Q: What does DFT-r2SCAN give for Zr₆CSb (space group R3̄) (same cell size and shape as Ti₆CSb)?
A: The resistivity ρ at 300 K is 79 μΩ-cm.

Q: What does r2SCAN+D3(BJ) give for SbAs₃O₄F₄ (space group P1)?
A: The harmonic mean of the directional hole effective masses is 1.734 m_e, the G_VRH is 9.94 GPa, the modulus of elasticity (Hill average) is 23.52 GPa, the frequency of the highest optical mode at Γ in the computed cell is 791.4 cm^-1 and the Voigt-Reuss-Hill Poisson ratio ν_VRH is 0.183.

Task: estimate the DFT-HSE06 result for SrLa₂SnO₆ (space group R3̄) (uniaxial [112̄0] strain of -1.5%).
Answer: calculated minimum direct band gap 5.909 eV

Q: What does PET-OMAD-S (machine-learned potential) give for Pt₂AuCu₅ (space group I4/mmm)?
A: The cell volume per atom is 13 Å3/atom.

Q: What does DFT-r2SCAN give for Ti₆Hf₂NbIn₃ (space group Cmmm)?
A: The cell volume per atom is 19 Å3/atom.

Q: What does DFT-HSE06 give for Fr₄CuBr₃ (space group Cmmm)?
A: The ΔEf is -1.3 eV atom⁻¹.

Q: What does DFT-PBEsol give for LaTeCl (space group P4/nmm)?
A: The softest optical mode frequency at q = 0 (negative if unstable) is 60.94 cm^-1, the directionally averaged lattice thermal conductivity κL at 300 K is 4.012 W/mK, the in-plane (⊥ c) lattice thermal conductivity at 300 K is 4.368 W/mK, the κph ∥ c at 300 K is 3.299 W/mK and the isotropic average of the lattice thermal conductivity tensor at 300 K in the absence of isotopic disorder is 4.088 W/mK.

Q: What does MACE-MPA-0 (machine-learned potential) give for Al₃Bi₂SbO₆ (space group C2/m)?
A: The G_VRH is 57.27 GPa, the modulus of elasticity (Hill average) is 153.3 GPa, the frequency of the highest optical mode at Γ in the computed cell is 583.0 cm^-1, the alloy formation enthalpy from the C2/m parent compounds AlBiO₂ and AlSbO₂ is 0.204 meV atom⁻¹, the Voigt-Reuss-Hill Poisson ratio ν_VRH is 0.338 and the isotropic aggregate VP is 5.696 km s⁻¹.

Q: What does MS2 give for YRhInGa₄ (space group P4/mmm) (remark: doubtful: it includes the strain energy of another functional's geometry)?
A: The ΔEf is -0.6 eV atom⁻¹.

Task: estimate the evGW0@r2SCAN result for 4H-SnS2 (space group P63mc) (+5.4% shear strain between [0001] and [1-100]).
Answer: calculated minimum direct band gap 2.876 eV
When unstrained SnS2 (P-3m1) is measured, the smallest direct gap is 2.88 eV (optical measurement).

Task: estimate the DFT-HSE06 result for SrCa3S4 (space group P4/mmm) (+0.75% uniaxial strain along [110]) (remark: without LO-TO splitting).
Answer: highest phonon wavenumber at q = 0 (without LO–TO splitting) 291 cm^-1

Task: estimate the DFT-r2SCAN result for SnSi2Ge3 (space group I-4m2) (+2% uniaxial strain along [001], other dimensions held).
Answer: calculated bandgap 0.5 eV

Q: What does DFT-r2SCAN give for CsRbSn₂O₃ (space group R3̄m) (at a pressure of 6 GPa)?
A: The cell volume per atom is 21 Å3/atom.

Q: What does DFT (LDA) give for Ca2S5O (space group C2)?
A: The ΔEf is -1.2 eV atom⁻¹.

Q: What does DFT-PBEsol give for ordered In₀.₅Ga₀.₅P₀.₂₅Sb₀.₇₅ (space group Cm) (at a pressure of 6 GPa) (remark: without LO-TO splitting)?
A: The highest phonon wavenumber at q = 0 (without LO–TO splitting) is 374 cm^-1.

Task: estimate the optB88-vdW result for VCdI₄ (space group C2/m).
Answer: total magnetic moment per atom 0.5 μ_B/atom